Simulation summary

We ran r2SCAN on AlNiAuMn (Pmmm) (on the lattice of MnRhNiAl) and found that its magnetization M is 1.07 μ_B/atom. When ZnMg₄S₅ (R3m) (-0.75% uniaxial strain along [11-20]) is calculated with LDA, the hole eff. mass (directional harmonic avg.) is 0.673 m_e. We ran BEEF-vdW on Ir₃CoLa₂B₄C₂ (P-4m2) and found that its computed band-gap energy is 0.00 eV. When cubic Si₃N₄ (+3% biaxial strain in the (111) plane) is calculated with PBEsol, the median of the optical transition energies is 9.354 eV, the elastic strain energy is 35.04 meV/atom and the average in-plane stress (tensile positive) is 21.48 GPa. When Al₅CoNi₄ (P4/mmm) is calculated with r2SCAN (remark: doubtful), the DOS within ~0.2 eV of E_F is 0.426 states/eV per atom. We ran r2SCAN on LaCrRh6 (P4/mmm) and found that its DOS within ~0.2 eV of E_F is 0.905 states/eV per atom, its G_VRH is 79.19 GPa, its Young's modulus (Voigt–Reuss–Hill average) is 207.9 GPa, its C11 is 295.1 GPa, its C12 is 153.9 GPa and its C13 is 134.0 GPa. We ran rev-vdW-DF2 on PtSn₂VS₈ (P-3m1) (spins alternating (0001) planes) and found that its largest single-site spin moment (m_max) is 1.181 μB and its energy relative to the solution obtained from ferromagnetic initial spins is -1.37 meV per V atom. We ran optPBE-vdW on MoTiS₂Te₂ (P-6m2) and found that its DOS within ~0.2 eV of E_F is 0.760 states/eV per atom. We ran SevenNet-l3i5+D3(BJ) (machine-learned potential) on cubic perovskite BaSiO₃ (remark: without LO-TO splitting) and found that its ω_max(Γ) is 496 cm^-1. We ran r2SCAN on CuFeAg₂Sb₂O₈ (P-4) and found that its DOS within ~0.4 eV of E_F is 0.160 states/eV per atom, its spin polarization near the Fermi level is -86.72 %, its G_VRH is 14.91 GPa, its Young's modulus (Voigt–Reuss–Hill average) is 41.11 GPa, its C11 is 151.9 GPa and its C12 is 78.41 GPa. We ran PBEsol on TlPt₆Cr (P4/mmm) and found that its V/N is 15.4 Å3/atom. We ran r2SCAN on Fe₆MnGe (P-6m2) (+2.4% uniaxial strain along [11-20]) and found that its lattice constant c is 4.250 Å, its volumetric mass density is 7.876 g/cm^3, its average nearest-neighbor distance is 2.490 Å, its shortest Mn nearest-neighbour distance is 2.503 Å, its d_max from Mn to its first coordination shell is 2.927 Å and its average Poisson strain is -3.156 %. When CdNiF₆ (R-3) (+2% uniaxial strain along [0001]) is calculated with PET-OMat-S (machine-learned potential), the V/N is 13.2 Å3/atom. We ran rSCAN on InCu₂Ni₂Sb (P-6m2) (remark: doubtful: it includes the strain energy of another functional's geometry) and found that its enthalpy of formation is -0.02 eV atom⁻¹. We ran r2SCAN on Ga4NAs2Sb (R3m) (on the lattice of In4NAs2Sb) and found that its average nearest-neighbor distance is 2.433 Å and its average distance from the Ga site to its first coordination shell is 2.588 Å. When AlSrGeH (P3m1) (+2% biaxial strain in the (10-10) plane) is calculated with PBEsol, the elastic strain energy is 4.585 meV/atom and the average in-plane stress (tensile positive) is 1.955 GPa. When YAg2Pb2 (I4/mmm) is calculated with PBEsol (remark: without LO-TO splitting), the ω_max(Γ) is 144 cm^-1. In experiments on AlPO4 (P3121), the volume is 12.89 Å³/atom (diffraction). We ran r2SCAN on AlPO4 (P6222) and found that its V/N is 14.2 Å3/atom. When scheelite-type BaWO4 (I41/a) is calculated with r2SCAN, the computed band-gap energy is 5.14 eV. We ran LDA on Sc2S2Te (I4/mmm) (remark: doubtful: the gap is so narrow that the bands may be inverted) and found that its hole eff. mass (directional harmonic avg.) is 0.376 m_e. When MnFe8Pt2Pd (Amm2) is calculated with PBEsol (remark: not the ground state; doubtful: the cells may differ in a second way, such as a distortion that only some of them made, so their differences needn't come from the stated change), the DOS within ~0.4 eV of E_F is 1.239 states/eV per atom. When Ni₅Y₂Si₂ (P4/mmm) is calculated with PBEsol (remark: without LO-TO splitting), the ω_max(Γ) is 405 cm^-1. When InPd₃ (Pm-3m) (+1.2% biaxial strain in the (110) plane) is calculated with rSCAN, the V/N is 16.2 Å3/atom. When BaSrCrSnO6 (F-43m) (+3% biaxial strain in the (001) plane, other dimensions held) is calculated with r2SCAN, the magnetization M is 0.20 μ_B/atom. We ran TM on an atomically thin sheet of AmOBr (remark: doubtful) and found that its work function Φ is 5.15 eV. When TiZr₃Te₈ (C2/m) is calculated with r²SCAN+rVV10, the DOS within ~0.4 eV of E_F is 0.336 states/eV per atom. Measurements on C9H14Cl6N2O4 (P21) find a volume of 12.39 Å³/atom (293 K, diffraction). We ran SevenNet-0+D3(BJ) (machine-learned potential) on C₉H₁₄Cl₆N₂O₄ (P2₁) and found that its V/N is 11.8 Å3/atom. We ran SCAN+rVV10 on Y6As5S (C2/m) and found that its computed band-gap energy is 0.00 eV. Experimentally, unstrained SiO2 (phase not stated) has a band gap of 9.0 eV (300 K). We ran HSE06@PBE on high quartz (SiO₂) (+0.8% uniaxial strain along [0001]) and found that its computed band-gap energy is 7.51 eV. When CrSiSe₃ (R-3) is calculated with r²SCAN+rVV10, the volumetric mass density is 4.773 g/cm^3, the average nearest-neighbor distance is 2.338 Å, the unit-cell edge length a is 6.246 Å, the lattice constant c is 19.59 Å and the ⟨d_NN⟩ (Se site, 3-fold coordination) is 2.486 Å. We ran r2SCAN on In5GaP4Sb2 (Pmm2) (on the lattice of In5GaAs4Sb2) and found that its average nearest-neighbor distance is 2.658 Å and its ⟨d_NN⟩ (P site, 4-fold coordination) is 2.610 Å. When V₂Se₃ (P-31c) (on the lattice of Cr2Se3) is calculated with HSE06, the magnetization M is 0.80 μ_B/atom.